Formula, Space group, System, expt., Theory, Result
AuCu3Sn4, C2/m, -, -, PBEsol, lattice constant a 12.49 Å; lattice constant b 4.194 Å; lattice constant c 7.221 Å; density 9.252 g/cm³; mean distance to the nearest neighbour 2.590 Å; β of the conventional cell 125.1 °
Ti2CN, "R-3m, No. 166", "P_C, 1 of 7 replaced", -, PBEsol, lattice constant a 3.040 Å; lattice constant c 14.91 Å; mean distance from the doped site to its 6 nearest neighbours 2.304 Å; change in volume per atom 3.742 %
FeB-type TiSi, "Pnma, No. 62", -, "a = 6.55, b = 3.64, c = 4.99 Å (published cell of synthetic TiSi, on the paper's own axes)", r2SCAN, lattice constant a 6.514 Å; lattice constant b 3.634 Å; lattice constant c 4.992 Å
Mo3WS8, "Imm2, No. 44", -, -, r2SCAN+D3(BJ), lattice constant a 3.168 Å; lattice constant b 24.72 Å; lattice constant c 5.489 Å
Ta2Nb2CN3, P3m1, -, -, PBE, lattice constant a 2.980 Å; lattice constant c 11.53 Å; density 11.27 g/cm³; mean distance to the nearest neighbour 2.228 Å; shortest distance between two atoms 2.217 Å
GeSiN2O, "Cc, No. 9", -, -, PBE, lattice constant a 9.211 Å; lattice constant b 5.691 Å; lattice constant c 5.033 Å; density 3.644 g/cm³; mean distance to the nearest neighbour 1.708 Å; β of the conventional cell 90.73 °
LiC6, "Cmmm, No. 65", "B_C, 1 of 24 replaced", -, PBE, lattice constant a 4.348 Å; lattice constant b 7.536 Å; lattice constant c 3.764 Å; mean distance from the doped site to its 3 nearest neighbours 1.504 Å; change in volume per atom 1.512 %
GaP, "I-4m2, No. 119", "Zn_Ga, 12.5% Zn doping, +1.5% biaxial strain in the (001) plane", -, PBEsol, lattice constant a 3.901 Å; lattice constant c 5.336 Å; mean distance from the doped site to its 4 nearest neighbours 2.340 Å; change in volume per atom -0.479 %
NiAl, "R-3m, No. 166", -, NiAl (Pm-3m): density 5.9 g/cm³ (298 K), PBE, lattice constant a 4.091 Å; lattice constant c 5.007 Å; density 5.879 g/cm³; mean distance to the nearest neighbour 2.504 Å; mean distance from Ni to its 8 nearest neighbours 2.505 Å
alpha-BiFeO3, -, -, "a = 5.575, c = 13.865 Å (polycrystal, 300 K, time-of-flight neutron diffraction)", PBE, lattice constant a 5.620 Å; lattice constant c 14.03 Å
ZrNb3Si2C6, "P3m1, No. 156", "N_C (site 5 of 6), x_N = 4.17%", -, r2SCAN, lattice constant a 3.307 Å; lattice constant c 16.73 Å; mean distance from the doped site to its nearest neighbour 1.791 Å; change in volume per atom -0.537 %
Sn3N4, "P31c, No. 159", -, -, PBE, lattice constant a 9.199 Å; lattice constant c 6.654 Å
RhPt, "R-3m, No. 166", -, -, PBEsol, lattice constant a 2.727 Å; lattice constant c 13.28 Å
TaSSe, "R3m, No. 160", -, -, PBE+D3(BJ), lattice constant a 3.360 Å; lattice constant c 18.36 Å; density 8.102 g/cm³; mean distance to the nearest neighbour 2.510 Å; mean spacing of the layers 6.119 Å
zinc-blende GaAs, F-43m, -, a = 5.653 Å (cubic), PBE, lattice constant a 5.744 Å
Mg2CdZnS4, "I-42m, No. 121", "Sb_Zn, +1.2% biaxial strain in the (001) plane, 1/4 doping", -, PBE, lattice constant a 5.781 Å; lattice constant c 11.43 Å; mean distance from the doped site to its 4 nearest neighbours 2.733 Å; change in volume per atom 3.077 %
PtPdTe2Se2, "Pm, No. 6", -, -, PBE+D3(BJ), lattice constant a 4.874 Å; lattice constant b 3.912 Å; lattice constant c 6.778 Å; density 9.181 g/cm³; mean distance to the nearest neighbour 2.600 Å; β of the conventional cell 90.12 °
SnSi5Ge6, "P-4m2, No. 115", -, -, PBE, lattice constant a 4.025 Å; lattice constant c 17.10 Å
Ti6CSi2, "P-62m, No. 189", -, -, PBE, lattice constant a 6.728 Å; lattice constant c 3.265 Å; density 4.609 g/cm³; mean distance to the nearest neighbour 2.474 Å; mean distance from C to its 6 nearest neighbours 2.280 Å
GaB2Al3N6, P31m, "Hg substituting for B, 16.7% Hg", -, PBEsol, lattice constant a 5.200 Å; lattice constant c 4.857 Å; mean distance from the doped site to its 4 nearest neighbours 2.180 Å; change in volume per atom 6.189 %
LaLuO3, "P2_1/m, No. 11", -, -, r2SCAN, lattice constant a 5.853 Å; lattice constant b 3.738 Å; lattice constant c 6.632 Å; density 8.284 g/cm³; mean distance to the nearest neighbour 2.252 Å; β of the conventional cell 90.96 °
Ga5AlN6, "P31m, No. 157", -, -, PBE, lattice constant a 5.547 Å; lattice constant c 5.211 Å
CdAl2S4, "I-4, No. 82", "Ga_Al (site 1 of 2), 1 of 10 replaced", -, LDA, lattice constant a 5.447 Å; lattice constant c 10.10 Å; mean distance from the doped site to its 4 nearest neighbours 2.267 Å; change in volume per atom 0.019 %
GeSi2, "P-3m1, No. 164", -, -, PBEsol, lattice constant a 3.903 Å; lattice constant c 9.553 Å
TiNiSi2, "Pmn2_1, No. 31", -, -, PBE, lattice constant a 3.807 Å; lattice constant b 5.524 Å; lattice constant c 4.986 Å; density 5.154 g/cm³; mean distance to the nearest neighbour 2.423 Å; shortest distance between two atoms 2.368 Å
InGaAl4N6, Cm, -, -, r2SCAN, lattice constant a 16.64 Å; lattice constant b 3.180 Å; lattice constant c 5.145 Å
beta-AlH3, -, -, "a = 9.004 Å (powder neutron and synchrotron X-ray diffraction); AlH3 (α, R-3c): density 1.477 g/cm³", PBEsol, lattice constant a 9.013 Å; density 1.089 g/cm³; mean distance to the nearest neighbour 1.720 Å; mean distance from Al to its 6 nearest neighbours 1.720 Å
GeSb2STe3, R3m, -, -, rev-vdW-DF2, lattice constant a 4.180 Å; lattice constant c 40.27 Å
WS2, -, isolated sheet, -, r2SCAN, lattice constant a 3.183 Å; mean distance to the nearest neighbour 2.410 Å; height between the outermost atoms 3.120 Å; mean distance from S to its 3 nearest neighbours 2.410 Å
sphalerite (ZnS), -, "In_Zn, 1 of 16 replaced", -, r2SCAN, lattice constant a 5.440 Å; mean distance from the doped site to its 4 nearest neighbours 2.622 Å; change in volume per atom 3.119 %
NbFeCo3Cu3, "P-4m2, No. 115", "Zn_Co (next to 4 Co, 4 Cu and 4 Nb), x_Zn = 16.7%", -, PBEsol, lattice constant a 3.671 Å; lattice constant c 7.039 Å; mean distance from the doped site to its 12 nearest neighbours 2.605 Å; change in volume per atom 2.282 %
Fe3Co2Ni, "P4/mmm, No. 123", "Pd_Ni, 1 of 4 replaced", -, PBE, lattice constant a 2.715 Å; lattice constant c 9.503 Å; mean distance from the doped site to its 8 nearest neighbours 2.598 Å; change in volume per atom 1.286 %